DFT results

Formula & Space group & Functional & Result & expt. \\
\hline
Ga$_2$Al$_2$GeO$_8$ & No. 12 & r2SCAN & density 4.809 g/cm³; mean distance to the nearest neighbour 1.803 Å; lattice constant a 12.06 Å; lattice constant b 2.965 Å; lattice constant c 9.265 Å; β of the conventional cell 124.8 ° & - \\
Ta$_4$NbCrC$_4$ & No. 12 & PBE & density 12.20 g/cm³; mean distance to the nearest neighbour 2.155 Å; lattice constant a 14.81 Å; lattice constant b 3.143 Å; lattice constant c 5.405 Å; β of the conventional cell 97.18 ° & - \\
SnMgO$_2$ & No. 99 & rVV10 & density 4.035 g/cm³; mean distance to the nearest neighbour 2.071 Å; lattice constant a 3.902 Å; lattice constant c 4.729 Å; mean distance from the Mg site to its 4 nearest neighbours 2.013 Å & - \\
Pb$_2$LaNbO$_6$ & No. 225 & PBEsol & density 7.823 g/cm³; mean distance to the nearest neighbour 2.220 Å; lattice constant a 8.573 Å; mean distance from the Pb site to its 12 nearest neighbours 3.036 Å & - \\
ScBN$_2$ & No. 160 & PBEsol & density 3.545 g/cm³; mean distance to the nearest neighbour 1.700 Å; lattice constant a 2.972 Å; mean distance from the Sc site to its 4 nearest neighbours 2.013 Å & - \\
SnCN$_2$ & No. 46 & PBEsol & density 6.291 g/cm³; mean distance to the nearest neighbour 1.684 Å; lattice constant a 5.430 Å; lattice constant b 7.274 Å; lattice constant c 4.243 Å; mean distance from the C site to its 4 nearest neighbours 1.612 Å & - \\
ordered AlAs$_{0.5}$Sb$_{0.5}$ & No. 156 & PBEsol & density 3.999 g/cm³; lattice constant a 4.177 Å; lattice constant c 6.889 Å; mean distance from the Al site to its 4 nearest neighbours 2.569 Å & - \\
Mg2Pb & Fm-3m & PBEsol & density 5.330 g/cm³; mean distance to the nearest neighbour 2.958 Å; lattice constant a 6.831 Å; mean distance from the Pb site to its 8 nearest neighbours 2.958 Å & density 5.1 g/cm³ (antifluorite), a = 6.82 Å (fluorite type (C1)) \\
Ti$_2$CN & No. 166 & PBE & density 5.116 g/cm³; mean distance to the nearest neighbour 2.142 Å; lattice constant a 3.031 Å; lattice constant c 14.90 Å; mean distance from the Ti site to its 6 nearest neighbours 2.146 Å & - \\
zinc germanium nitride & No. 31 & PBEsol & density 5.962 g/cm³; mean distance to the nearest neighbour 1.873 Å & - \\
rock-salt rubidium iodide & No. 225 & r2SCAN & density 3.476 g/cm³; mean distance to the nearest neighbour 3.702 Å; lattice constant a 7.404 Å; mean distance from the Rb site to its 6 nearest neighbours 3.702 Å & density 3.55 g/cm³ (NaCl type), a = 7.34 Å \\
perovskite-type rubidium niobate & No. 38 & PBEsol & density 5.595 g/cm³; mean distance to the nearest neighbour 2.081 Å; lattice constant a 3.985 Å; lattice constant b 5.793 Å; lattice constant c 5.820 Å; mean distance from the Rb site to its 12 nearest neighbours 2.877 Å & a = 3.991, b = 5.822, c = 5.864 Å (300 K, diffraction, on the paper's own axes) \\
ZrSiC$_2$ & No. 186 & PBEsol & density 4.541 g/cm³; mean distance to the nearest neighbour 1.970 Å; lattice constant a 3.284 Å; lattice constant c 11.22 Å; mean distance from the Zr site to its 4 nearest neighbours 2.141 Å & - \\
Ge$_9$C & No. 160 & LDA & density 5.490 g/cm³; mean distance to the nearest neighbour 2.294 Å; lattice constant a 3.844 Å; lattice constant c 47.21 Å; mean distance from the C site to its 4 nearest neighbours 2.205 Å & - \\
AlTaO4 & P-6m2 & PBE+D3(BJ) & density 6.655 g/cm³; mean distance to the nearest neighbour 2.018 Å; lattice constant a 2.925 Å; lattice constant c 18.31 Å; mean distance from the O site to its 3 nearest neighbours 2.018 Å & AlTaO4 (alumotantite, Pbcn): density 7.47 g/cm³ \\
ordered HgSe$_{0.4}$Te$_{0.6}$ & No. 119 & PBEsol & density 7.927 g/cm³; mean distance to the nearest neighbour 2.738 Å; lattice constant a 4.529 Å; lattice constant c 31.53 Å; mean distance from the Hg site to its 4 nearest neighbours 2.760 Å & - \\
hexagonal-diamond germanium & No. 194 & PBE & density 5.033 g/cm³; mean distance to the nearest neighbour 2.493 Å; lattice constant a 4.065 Å; lattice constant c 6.696 Å; shortest distance from Ge to another atom 2.493 Å & Ge (P63/mmc): a = 3.986, c = 6.577 Å (nanostructure, synchrotron X-ray diffraction); Ge (diamond cubic, Fd-3m): density 5.35 g/cm³ (given as specific gravity) \\
Zr$_3$TaS$_8$ & No. 10 & r2SCAN+D3(BJ) & density 4.530 g/cm³; mean distance to the nearest neighbour 2.514 Å; lattice constant a 5.855 Å; lattice constant b 3.579 Å; lattice constant c 12.44 Å; β of the conventional cell 90.04 ° & - \\
Be$_2$CrCo & No. 225 & PBEsol & density 5.781 g/cm³; mean distance to the nearest neighbour 2.291 Å; lattice constant a 5.292 Å; mean distance from the Cr site to its 8 nearest neighbours 2.291 Å & - \\
BSi2N & Pmm2 & PBE & density 3.021 g/cm³; mean distance to the nearest neighbour 1.795 Å; lattice constant a 2.621 Å; lattice constant b 3.570 Å; lattice constant c 4.758 Å; mean distance from the Si site to its 4 nearest neighbours 2.228 Å & - \\
Re₂SSe₂Te & P3m1, trigonal & PBE+D3(BJ) & density 9.694 g/cm³; mean distance to the nearest neighbour 2.504 Å; lattice constant a 3.274 Å; mean distance from the Re site to its 6 nearest neighbours 2.542 Å & - \\
Cs$_2$BaZrS$_4$ & No. 164 & PBE & density 4.100 g/cm³; mean distance to the nearest neighbour 3.002 Å; lattice constant a 4.130 Å; lattice constant c 17.07 Å; mean distance from the Zr site to its 6 nearest neighbours 2.709 Å & - \\
CrMnO3 & R3 & PBE & density 5.205 g/cm³; mean distance to the nearest neighbour 1.954 Å; lattice constant a 5.026 Å; lattice constant c 13.56 Å; mean distance from the Mn site to its 6 nearest neighbours 2.027 Å & - \\
GeIn$_2$S$_2$Te$_2$ & No. 119 & PBEsol & density 5.978 g/cm³; mean distance to the nearest neighbour 2.659 Å; lattice constant a 5.814 Å; lattice constant c 10.22 Å; mean distance from the In site to its 6 nearest neighbours 2.847 Å & - \\